Computed values

When Th2SbN2 [I4/mmm, #139] (-3% biaxial strain parallel to (001), zero out-of-plane strain) is calculated with r2SCAN+SOC, the mean density of states in a window of roughly ±0.2 eV centred on E_F is 0.194 states/eV per atom, the total energy per atom referenced to zero strain is 30.92 meV atom⁻¹ and the average in-plane stress (tensile positive) is -7.749 GPa.
We ran HSE06@PBE on a 2D sheet of Hf3Se5S (+2.4% in-plane biaxial strain) and found that its theoretical lowest direct band-gap energy E_dir is 2.525 eV.
When CsAg2Cl3 [Cmcm] is calculated with r2SCAN, the cell volume per atom is 30.9 Å³/atom.
We ran PBEsol on Al2PAs [R3m] and found that its E − E(P-4m2 ordering) is 1.456 meV atom⁻¹.
We ran revPBE on Cr2F5 [C2/c] and found that its maximum local spin moment is 3.723 Bohr magnetons. Measurements on Cr2F5 (C2/c) find an ordered moment of 2.66 μB (for Cr, 2 K, neutron powder diffraction).
We ran PBE0 on Ce2SnSiO8 [I-4m2] (+2% biaxial strain in the (110) plane, other dimensions held) and found that its theoretical lowest direct band-gap energy E_dir is 3.408 eV.
We ran PBE on Y2Sc2InN5 [I4/mmm] (+1% biaxial strain in the (001) plane, other dimensions held) and found that its mean distance to the closest neighbouring atom is 2.284 angstrom, its minimum first-shell distance around In is 2.390 angstrom and its d_max from In to its first coordination shell is 2.514 angstrom.
We ran PBEsol on Al2GaInO6 [R3, #146] (-1.5% biaxial strain parallel to (0001)) and found that its strain along the (0001) plane normal is 1.058 %.
When W2Ta2CN3 [Cm, #8] (cell parameters taken from Ta2Nb2CN3) is calculated with PBEsol, the mean distance to the closest neighbouring atom is 1.974 angstrom and the average distance from the W site to its 4 nearest neighbors is 2.052 angstrom.
When LiPdGa2 [Fm-3m] is calculated with r2SCAN, the lattice parameter along the a axis is 6.114 angstrom, the ρ_calc is 7.348 g/cm^3 and the mean distance to the closest neighbouring atom is 2.647 angstrom. In experiments on it, a = 6.055 Å (diffraction).
When Os2CsO6 [Fd-3m, #227] (external pressure of 9 GPa) is calculated with PBEsol, the cell volume per atom is 13.7 Å³/atom.
We ran LDA on InAuCl4 [C2/m, #12] and found that its cell volume per atom is 23.5 Å³/atom.
When AlGa [P4/mmm] (at 8 GPa) is calculated with PBEsol, the mean carrier speed at the Fermi energy is 15.14 10⁵ m/s.
When Al2LaGe2 [P-3m1, #164] (+1.5% biaxial strain parallel to (0001), zero out-of-plane strain) is calculated with PBE (remark: without LO-TO splitting), the highest phonon wavenumber at q = 0 (without LO–TO splitting) is 261 1/cm.
We ran PBE on Hf5CN4 [I4/mmm, #139] and found that its theoretical bandgap energy is 0.00 eV.
We ran B3LYP on B20 CoSi [P213] (+2.4% biaxial strain in the (111) plane) (remark: doubtful: the step to a band edge, which was taken from another method's bands, may not hold here) and found that its theoretical bandgap energy is 0.56 eV.